Computed values

compound & symmetry & functional & remark & highest optical phonon frequency at Γ [1/cm] & experimental value \\
\hline
Zn2(AsO4)(OH) & P-1 & DFT-r2SCAN & without LO-TO splitting & 3601 & Zn2(AsO4)(OH) (Pnnm): highest zone-centre phonon = 3540 cm⁻¹ (powder, FTIR transmission) \\
NH4TiOF3 & Pma2 & r2SCAN+rVV10 & has imaginary modes; without LO-TO splitting & 3439 & - \\
TbMoO4Cl & C2/m & DFT-r2SCAN & without LO-TO splitting & 969 & - \\
CdInPS & R3m & r2SCAN+rVV10 & without LO-TO splitting & 320 & - \\
LiCu(SO4)F & C2/c & DFT-r2SCAN & without LO-TO splitting & 1259 & - \\
Sr5Cu2O8 & I4/mmm & DFT-r2SCAN & without LO-TO splitting & 576 & - \\
Ag2HgSiTe2Se2 & Fmm2 & r2SCAN+rVV10 & has imaginary modes; without LO-TO splitting & 383 & - \\
Ag2GaAlS4 & I-4 & DFT-r2SCAN & without LO-TO splitting & 433 & - \\
W2MoTe4Se2 & P3m1 & r2SCAN+rVV10 & without LO-TO splitting & 296 & - \\
CsCl-type YIn & - & DFT-r2SCAN & without LO-TO splitting & 130 & - \\
LiNbO3-type NiTiO3 & - & r2SCAN+U & without LO-TO splitting & 774 & NiTiO3 (R-3): highest zone-centre phonon = 705 cm⁻¹ (powder, Raman spectroscopy) \\
double perovskite Sr2CeIrO6 & - & PBEsol+U & without LO-TO splitting & 708 & - \\
Zn2TeSe & I-42d & r2SCAN+rVV10 & without LO-TO splitting & 215 & - \\
In2TeSe & P-6m2 & r2SCAN+rVV10 & without LO-TO splitting & 215 & - \\
KCuHfSe2S & Cmcm & DFT-r2SCAN & without LO-TO splitting & 319 & - \\
C8H12CoN2O4S & Pmc21 & r2SCAN+rVV10 & without LO-TO splitting & 3499 & - \\
Rb4ZnSb2 & R-3m & r2SCAN+rVV10 & without LO-TO splitting & 286 & - \\
Al2SiTe & I-42d & r2SCAN+rVV10 & without LO-TO splitting & 473 & - \\
Cs2HfGe3O9 & P63/m & DFT-r2SCAN & without LO-TO splitting & 961 & - \\
MnTi2S6 & C2/m & r2SCAN+rVV10 & has imaginary modes; without LO-TO splitting & 380 & - \\
FeSi-type CrSi & - & DFT-r2SCAN & without LO-TO splitting & 456 & - \\
NbOBr3 & P-421m & r2SCAN+rVV10 & without LO-TO splitting & 619 & - \\
GdV6Sn6 & P6/mmm & DFT-r2SCAN & without LO-TO splitting & 289 & - \\
IrPdB & Fdd2 & DFT-r2SCAN & without LO-TO splitting & 720 & - \\
NaGaSi2O6 clinopyroxene & - & DFT-r2SCAN & without LO-TO splitting & 1061 & - \\
Sr3Co2O6 & C2/c & r2SCAN+U & has imaginary modes; without LO-TO splitting & 621 & - \\
La2Mo2O9 & P1 & DFT-r2SCAN & without LO-TO splitting & 951 & - \\
Ag3BiCd2O6 & C2/m & DFT-r2SCAN & without LO-TO splitting & 577 & - \\
KTmS2 & R-3m & DFT-r2SCAN & without LO-TO splitting & 284 & - \\
LiOH·H2O & C2/m & r2SCAN+rVV10 & without LO-TO splitting & 3723 & highest zone-centre phonon = 3570 cm⁻¹ (diffuse-reflectance infrared spectroscopy) \\
Hf(SeO3)2 & R3 & r2SCAN+rVV10 & without LO-TO splitting & 925 & - \\
Y3Cu3Sb4 & I-43d & DFT-r2SCAN & without LO-TO splitting & 204 & - \\